With r2SCAN, we obtain for zinc-blende aluminum phosphide in F-43m, No. 216 (+3% biaxial strain parallel to (111)) an E_strained − E_unstrained of 22.17 meV/atom and a ⟨σ_∥⟩ (tension positive) of 5.518 GPa.
With GFN1-xTB (tight binding), we obtain for Sn2GeSi in Fmm2 (-0.5% biaxial strain in the (100) plane) (remark: doubtful: it relaxed to a cell whose proportions differ from the given one's by over 8%) an E_strained − E_unstrained of 0.096 meV/atom and a ⟨σ_∥⟩ (tension positive) of -0.163 GPa.
With r2SCAN, we obtain for CdSiSr in P63/mmc, No. 194 (with the lattice vectors of SrAgSi) a ρ(300 K) of 98.7 micro-ohm cm.
Calculations on Fe4Ge3SiY2 in Amm2, No. 38 with r2SCAN (remark: doubtful: it relaxed to a cell whose proportions differ from the given one's by over 8%) yield a net magnetization of 1.03 Bohr magnetons per atom.
Calculations on silicon tetrabromide (SiBr4) in I-42m, No. 121 (at p = 2 GPa) with DD-RSH-CAM yield a calculated VBM–CBM gap of 6.85 eV.
With PBEsol, we obtain for Na2TaBiO6 in R3 a ΔE_f of -1.91 eV per atom.
Calculations on Al5B3Zr4 in P-6m2, No. 187 with r2SCAN+D3(BJ)-ATM (remark: doubtful: the cell and its end members may not have kept one structure) yield an alloy formation enthalpy from the P6/mmm parent compounds ZrB2 and ZrAl2 of 274.8 meV/atom.
With r2SCAN, we obtain for silver bismuthate (AgBiO3) in C2/m, No. 12 a mean bond length between the Bi site and its 6 nearest neighbours of 2.136 Å.
With HSE06, we obtain for C4CuGaN2P2 in Cmm2, No. 35 (remark: doubtful: it includes the strain energy of another functional's geometry) an alloy formation enthalpy from the P-43m parent compounds CuGaC4N4 and CuGaC4P4 of -39.79 meV/atom.
With r2SCAN, we obtain for AlBaGeZn2 in Imm2, No. 44 an electron-phonon coupling constant λ of 0.419 and a mean free path of electrons at 300 K of 8.691 nm.
Calculations on BCuSeTe in Cc, No. 9 with PBEsol+U yield a total (electronic + ionic) dielectric constant of 10.6.
Calculations on BaCaGe6Ir2 in Amm2, No. 38 (at p = 9 GPa) with r2SCAN (remark: without LO-TO splitting) yield a maximum zone-center phonon frequency (no LO-TO splitting) of 279 cm^-1.
With r2SCAN, we obtain for kesterite Ag2SnTe4Zn (+2.25% biaxial strain parallel to (001)) a strain perpendicular to the (001) plane of -3.086 %.
Calculations on Li5OP in P4/mmm, No. 123 with PBEsol (remark: doubtful: two programs disagree under PBEsol) yield a total (electronic + ionic) dielectric constant of 26.8.
Calculations on AuPd2Sc in P4/mmm, No. 123 with PBEsol yield a Debye temperature from elastic constants of 330.6 K.
Calculations on Pd4Se in P-421c, No. 114 (-2% biaxial strain parallel to (001)) with PET-OMat-S (machine-learned potential) yield a V/N of 16.0 Å^3/atom.
With HSE06, we obtain for AlGaO3 in R3c, No. 161 a calculated direct gap E_g,dir of 5.981 eV. Experimentally, AlGaO3 (alloy, R-3c) has a band gap of 6.45 eV (film, XPS energy-loss onset).
Calculations on HfNbTe6Zr in P3m1, No. 156 (+1.6% biaxial strain parallel to (0001)) with r2SCAN+rVV10 yield a density of electronic states g(E) within roughly 0.2 eV on either side of the Fermi level of 0.431 states/eV per atom, an E_strained − E_unstrained of 4.769 meV/atom and a ⟨σ_∥⟩ (tension positive) of 1.532 GPa.
Calculations on Al3IrMg2 in R-3m, No. 166 with PBEsol yield a ΔE_f of -0.38 eV per atom.
With LDA, we obtain for GeMg2O6Ti in R3, No. 146 (remark: doubtful: it includes the strain energy of another functional's geometry) a ΔE_f of -2.89 eV per atom.
Calculations on IrNb2Zn in P4/mmm, No. 123 with r2SCAN yield a mass density of 11.54 g/cm^3, a mean nearest-neighbour distance of 2.793 Å, an a-axis lattice constant of 2.857 Å, a lattice parameter c of 7.817 Å and a mean bond length between the Zn site and its 12 nearest neighbours of 2.851 Å.
With r2SCAN+SOC, we obtain for Cu2Ga3La in P6/mmm, No. 191 (+1.6% biaxial strain parallel to (10-10)) a V/N of 17.6 Å^3/atom.
Calculations on CsIO4 in I41/amd, No. 141 with PBEsol yield a ΔE_f of -0.78 eV per atom.
With rSCAN, we obtain for dicopper tin trisulfide (Cu2SnS3) in Imm2, No. 44 (-2% biaxial strain parallel to (001)) a density of electronic states g(E) within roughly 0.2 eV on either side of the Fermi level of 0.036 states/eV per atom.